{"formula": "alpha-PbO2-type tin dioxide", "sg": "Pbcn", "xc": "HSE06", "computed minimum direct energy gap [eV]": 3.21, "lab value": "SnO2 (Pbcn): band gap 3.74 eV (film, optical transmission)"}
{"formula": "CdW2S7", "sg": "C2", "xc": "r2SCAN+rVV10", "computed minimum direct energy gap [eV]": 1.71}
{"formula": "CdSc2Se4", "sg": "Fd-3m", "xc": "HSE06", "computed minimum direct energy gap [eV]": 1.36}
{"formula": "CsKGeO3", "sg": "C2/m", "xc": "HSE06", "computed minimum direct energy gap [eV]": 5.15}
{"formula": "LiSrBi", "sg": "Pnma", "xc": "HSE06+D3", "computed minimum direct energy gap [eV]": 0.93, "density [g/cm^3]": 6.32, "signed distance to the hull of all other phases (positive above) [meV atom⁻¹]": -104}
{"formula": "Th2N2Se", "sg": "P-3m1", "xc": "HSE06", "computed minimum direct energy gap [eV]": 2.47}
{"formula": "ordered Sn0.5Ge0.5S", "sg": "Cmc21", "xc": "HSE06", "computed minimum direct energy gap [eV]": 1.41}
{"formula": "Rb5H4Cl", "sg": "P4/m", "xc": "HSE06", "computed minimum direct energy gap [eV]": 4.50}
{"formula": "Rb3TaS4", "sg": "P-421c", "xc": "HSE06", "computed minimum direct energy gap [eV]": 3.66}
{"formula": "thallium hexafluoroantimonate (TlSbF6)", "sg": "R-3", "xc": "HSE06", "computed minimum direct energy gap [eV]": 5.54}
{"formula": "NaLuTe2", "sg": "R-3m", "xc": "HSE06", "computed minimum direct energy gap [eV]": 3.24}
{"formula": "alpha-lanthanum sulfide", "xc": "HSE06", "computed minimum direct energy gap [eV]": 1.73, "lab value": "La2S3 (γ, Th3P4-defect structure, I-43d): optical gap 2.9 eV"}
{"formula": "Li2Ce4N4S3", "sg": "I4/mmm", "xc": "HSE06", "computed minimum direct energy gap [eV]": 2.20}
{"formula": "PbGeTeO6", "sg": "P312", "xc": "HSE06", "computed minimum direct energy gap [eV]": 3.83}
{"formula": "lanthanum cerate (La2Ce2O7)", "sg": "Fd-3m", "xc": "HSE06", "computed minimum direct energy gap [eV]": 4.01}
{"formula": "LiYTe2", "sg": "I41/amd", "xc": "HSE06", "computed minimum direct energy gap [eV]": 1.56}